DFT results

Q: What does PBEsol give for antifluorite Na2O (remark: without LO-TO splitting)?
A: The maximum zone-center phonon frequency (no LO-TO splitting) is 281 1/cm.

Q: What does r²SCAN give for α-Sn (+1% strain applied along the [111] axis) (remark: without LO-TO splitting)?
A: The maximum zone-center phonon frequency (no LO-TO splitting) is 187 1/cm.
In the lab, Sn (diamond cubic (alpha-Sn), Fd-3m) shows a highest zone-centre phonon of 198 cm⁻¹ (film, 300 K, Raman spectroscopy).

Q: What does PBE give for AuCu3-type YPt3?
A: The mean density of states in a window of roughly ±0.2 eV centred on EF is 0.726 states/eV per atom and the Fermi velocity averaged over the Fermi surface is 3.921 10⁵ m/s.

Q: What does PBE give for rock-salt BaS in Fm-3m?
A: The volume per atom is 33.4 Å³/atom.
Experiment gives it a volume of 32.58 Å³/atom (diffraction).

Q: What does PET-OMAD-S (machine-learned potential) give for antifluorite Mg2Ge in Fm-3m?
A: The modulus of rigidity (Hill average) is 35.30 GPa, the VRH Young's modulus is 85.23 GPa, the elastic stiffness coefficient c11 is 95.54 GPa, the elastic stiffness coefficient c12 is 25.04 GPa, the elastic stiffness coefficient c44 is 35.33 GPa and the Hill-averaged Poisson ratio is 0.207.
Experiment gives it a shear modulus of 46.8 GPa (Voigt average from measured stiffnesses), a C11 of 118 GPa (single crystal, 298 K, adiabatic), a C12 of 23 GPa and a C44 of 47 GPa (single crystal, 298 K, adiabatic).

Q: What does r²SCAN give for wurtzite ZnS in P63mc (at 5 GPa)?
A: The hole effective mass (harmonic mean over directions) is 0.480 mₑ.
In experiments on ZnS (P63mc) at ambient pressure, the hole mass is 1.4 m_e (along c, top).

Task: estimate the PBE result for B1 ScAs.
Answer: mean density of states in a window of roughly ±0.2 eV centred on EF 0.136 states/eV per atom

Q: What does PBE+D3(BJ) give for SnCl4 in I4/mmm?
A: The calculated lowest direct band-gap energy E_dir is 1.450 eV.

Q: What does SCAN give for alpha-Ti in P63/mmc (external pressure of 10 GPa)?
A: The mean density of states in a window of roughly ±0.2 eV centred on EF is 0.857 states/eV per atom and the Fermi velocity averaged over the Fermi surface is 3.135 10⁵ m/s.

Q: What does PET-OMat-S (machine-learned potential) give for GaAl2P3 in I-4m2 (+0.8% strain applied along the [001] axis)?
A: The ΔE vs. the undeformed cell is 0.361 meV per atom and the uniaxial stress (tension positive) is 0.708 GPa.

Q: What does PBEsol on HSE06 bands with spin–orbit coupling give for c-BN (+1.2% strain applied along the [001] axis)?
A: The directionally averaged electron mobility at 300 K is 1103 cm²/(V s), the average μe perpendicular to the stress direction at T = 300 K is 961.0 cm²/(V s), the directionally averaged hole mobility at 300 K is 417.3 cm²/(V s), the hole mobility parallel to the applied stress at 300 K is 449.9 cm²/(V s) and the average hole mobility perpendicular to the stress at 300 K is 401.0 cm²/(V s).
In experiments on BN (cubic, F-43m), the hole mobility is 500 cm²/(V s) (5e+18 carriers per cm³, Hall mobility, p-type). In experiments on BN (zincblende, F-43m), the electron mobility is 200 cm²/(V s) (n-type, highest achieved, donor density 6e16 cm-3).

Q: What does PET-MAD-S 1.6 (machine-learned potential) give for Zr3Al in Pm-3m (external pressure of 8 GPa)?
A: The volume per atom is 19.5 Å³/atom.
Experiment gives Zr3Al (Pm-3m) at ambient pressure a volume of 21.18 Å³/atom (diffraction).

Task: estimate the PET-OMAD-S (machine-learned potential) result for rhombohedral Sb in R-3m (-1% biaxial strain in the (10-10) plane).
Answer: volume per atom 29.4 Å³/atom
As measured, unstrained Sb (R-3m) has a volume of 30.14 Å³/atom (diffraction).

Q: What does PBEsol give for calcite CaCO3 (-1.5% strain applied along the [0001] axis)?
A: The average electron effective mass is 1.76 mₑ.

Task: estimate the PBEsol result for CaO (under uniaxial strain of +1.6% in the [111] direction, other dimensions fixed).
Answer: nearest-neighbor distance averaged over all atoms 2.401 Å, d_min(Ca–first shell) 2.401 Å and longest Ca–neighbour distance in the first coordination sphere 2.401 Å

Task: estimate the PBEsol result for TiN.
Answer: E_form -1.93 eV atom⁻¹
When TiN (Fm-3m) is measured, the formation enthalpy is -336 kJ/mol (NaCl type, 298 K).